Calculated properties

Q: What does r2SCAN+D3(BJ) give for Se_S[0] (site 3 of 3) in Hf3Zr2S3Se7 [P3m1] (supercell of 45 atoms)?
A: The mean outward shift of the defect site's first shell of neighbours is 0.045 Å and the largest shift of a host atom is 0.051 Å.

Q: What does PET-MAD-S 1.6 (machine-learned potential) give for AlIn2Ga5As8 [I-4m2]?
A: The shear modulus (Hill average) is 35.84 GPa, the Young's modulus (Hill average) is 89.95 GPa, the highest zone-centre vibration of the computed cell is 344.4 cm⁻¹ and the energy of mixing from InGa3As4 and Al3InAs4 in the P-43m structure is 0.716 meV/atom.

Q: What does PBE give for ferroelectric LiTaO3?
A: The volume is 10.8 Å³/atom.
As measured, it has a volume of 10.56 Å³/atom (diffraction).

Q: What does PBE+D3(BJ) give for a 2D sheet of beta-GaS (1-layer slab)?
A: The electron effective mass is 0.53 m_e.

Q: What does PBE give for MgZn2Cd3O6 [P3m1]?
A: The formation energy is -1.36 eV/atom.

Q: What does AM05 give for a (110) slab of InP (ca. 10 Å thick, outermost phosphorus exchanged for nitrogen)?
A: The ionization potential is 4.69 eV.

Q: What does PBE+D3(BJ) give for a 2D sheet of Ga2SeS [P3m1] (1-layer slab)?
A: The electron effective mass is 0.20 m_e.

Q: What does PW91 give for the (100) surface of WMoO4 [Cmmm] (3.5 Å film) (remark: doubtful: it includes the strain energy of another functional's geometry)?
A: The surface energy is 1.78 J/m2.

Task: estimate the non-SCC DFTB (tight binding) result for a (100)-oriented CSi2 surface [Imm2] (9.7 Å thick layer).
Answer: surface energy 1.62 J/m2

Task: estimate the PBE result for a (0001)-oriented β-Sn3N4 surface (6.9 Å thick layer).
Answer: theoretical smallest direct gap 0.266 eV
As measured, bulk Sn3N4 (γ, spinel, Fd-3m) has a band gap of 1.55 eV.

Task: estimate the RPBE result for a (100)-oriented surface of Ba-122 (BaFe2As2) (11.7 Å thick layer) (remark: doubtful).
Answer: theoretical band gap 0.00 eV
When bulk BaFe2As2 (phase not stated) is measured, the band gap is 0 eV (a metal, no gap).

Task: estimate the PET-OMat-S (machine-learned potential) result for Hf3Si3N8 [Imm2].
Answer: formation energy -1.12 eV/atom

Q: What does PBE give for K4ZnAs2 [R-3m]?
A: The formation energy is -0.46 eV/atom.

Q: What does PBE+D3(BJ) give for a sheet of CdCl2-type CdBr2 [R-3m] (2 layers)?
A: The electron affinity is 4.14 eV.

Task: estimate the PBE result for a (001)-oriented Li2HOI surface [Pnma] (9.9 Å thick layer).
Answer: ionization potential 5.75 eV

Q: What does r²SCAN give for the (110) surface of B2 TiCo [Pm-3m] (8.4 Å film) (remark: doubtful)?
A: The work function is 4.13 eV.

Q: What does LDA give for the (11-20) surface of SnSi2Ge3 [P3m1] (6.2 Å film, hydrogen-capped) (remark: doubtful: it includes the strain energy of another functional's geometry)?
A: The surface energy relative to the bulk and H2 molecules is 0.067 J/m².

Task: estimate the PBEsol result for the (100) surface of KLaTiO4 [P4/nmm] (3.8 Å film).
Answer: theoretical smallest direct gap 3.699 eV
When bulk KLaTiO4 (P4/nmm) is measured, the band gap is 4.09 eV (powder).

Q: What does PBE give for In2Te2S [Cm]?
A: The formation energy is -0.36 eV/atom.

Q: What does MACE-MPA-0+D3(BJ) (machine-learned potential) give for SnSiO4 [Cmmm]?
A: The volume is 10.1 Å³/atom.

Q: What does PBE give for a sheet of ScNbN2Br2 (remark: doubtful)?
A: The ionization potential is 6.88 eV.

Q: What does PBEsol give for a neutral Ga vacancy (site 4 of 5) in Ga5Al2As7 [Cm] (42-atom cell)?
A: The net spin moment of the cell is 1 μB and the largest spin moment on one atom is 0.119 μB.

Task: estimate the PBEsol result for the (010) surface of PtPd2Ni3Si3 [Amm2] (15.7 Å film).
Answer: mean distance to the nearest neighbour 2.332 Å, distance between the film's outermost nuclei 14.38 Å and shortest distance between two atoms 2.268 Å

Task: estimate the PBE result for a (11-20)-oriented Zn3SSe2 surface [P3m1] (4.0 Å thick layer).
Answer: ionization potential 5.93 eV